{"compound": "K2NaCdF6", "space_group": "I4/m", "method": "r2SCAN", "formation energy [eV per atom]": -2.53}
{"compound": "monoclinic AlCu5Ni2Pt2", "space_group": "C2, monoclinic", "system": "Mn_Cu center (next to 2 Al, 6 Cu, 2 Ni and 2 Pt), substitution level 1/15", "method": "PBEsol", "substitution energy [eV]": 0.27}
{"compound": "monoclinic ordered Ga0.25Al0.75N", "space_group": "P2_1, monoclinic", "system": "Ge_Ga center, substitution level 1/4", "measured": "Ga0.25Al0.75N (alloy, P63mc): band gap 5.2 eV (film, doped, 295 K, photoluminescence)", "method": "r2SCAN", "theoretical widest gap near the Fermi level [eV]": 3.704, "theoretical gap between filled and empty levels [eV]": 0.000}
{"compound": "monoclinic HBiSe2O6", "space_group": "Cc, monoclinic", "system": "ultrathin sheet, 1L", "method": "PET-MAD-S 1.6+D3(BJ) (machine-learned potential)", "cleavage energy [J/m²]": 0.34}
{"compound": "monoclinic Bi4LaBa15Se8", "space_group": "Pm, monoclinic", "method": "HISS", "density of states within about 0.4 eV of the Fermi level [states/eV per atom]": 0.580}
{"compound": "monoclinic SbP5(001) surface", "space_group": "P2_1/m, monoclinic", "system": "slab thickness = 5.4 Å", "method": "PBEsol+D3(BJ)", "ionization energy [eV]": 4.81}
{"compound": "tetragonal Rh2MoTi3", "space_group": "P4/mmm, tetragonal", "method": "PBEsol", "remark": "without LO-TO splitting", "highest zone-center phonon [cm⁻¹]": 306}
{"compound": "Mg3Ag2Ga4Al2", "space_group": "P-3m1", "method": "PBEsol", "density of states within about 0.4 eV of the Fermi level [states/eV per atom]": 0.293}
{"compound": "orthorhombic Ti5Si", "space_group": "Cmmm, orthorhombic", "system": "Mo_Ti center (site 1 of 3), substitution level 1/30", "method": "PBEsol", "substitution energy [eV]": 0.21}
{"compound": "ScCuB", "space_group": "Cmcm", "system": "neutral B vacancy, 30-atom cell, from the pure elements", "method": "HSE06", "remark": "doubtful: it includes the strain energy of another functional's geometry", "formation energy [eV]": 2.71}
{"compound": "rhombohedral CoAuIn2Sb2(11-20) surface", "space_group": "R-3m, rhombohedral", "system": "slab thickness = 4.4 Å", "method": "r2SCAN", "surface energy [J/m²]": 0.67}
{"compound": "monoclinic ZrMgK2S4", "space_group": "P2/m, monoclinic", "method": "PBEsol", "remark": "doubtful", "static dielectric constant": 22.2}
{"compound": "monoclinic Sc10Sb5As3Se2", "space_group": "Pm, monoclinic", "method": "HSE06", "theoretical band gap [eV]": 0.00}
{"compound": "rhombohedral Al(0001) surface", "space_group": "R-3m, rhombohedral", "system": "slab thickness = 14.0 Å", "measured": "Al (fcc, Fm-3m): mean surface energy 1.169 J/m² (polycrystal, ultrasonic measurement)", "method": "SCAN+rVV10", "remark": "doubtful: it includes the strain energy of another functional's geometry", "surface energy [J/m²]": 0.95}
{"compound": "orthorhombic Mn2LuC2", "space_group": "Fddd, orthorhombic", "method": "HSE06", "volume [Å³ per atom]": 10.9}
{"compound": "monoclinic Co2P2O7(010) surface", "space_group": "P2_1/c, monoclinic", "system": "slab thickness = 9.7 Å", "method": "HSE06", "remark": "not the ground state", "theoretical band gap [eV]": 4.51}